TaNiCo4 (F-43m, No. 216) by DFT (PBEsol) -> atomic volume 11.5 Å³ per atom
magnesium metagermanate (MgGeO3) (R3, No. 146), -3.6% biaxial strain in the (0001) plane by rigid-ion Morse (force field) -> atomic volume 9.2 Å³ per atom; vs measured: unstrained MgGeO3 (C2/c): volume 10.88 Å³/atom (293 K, diffraction)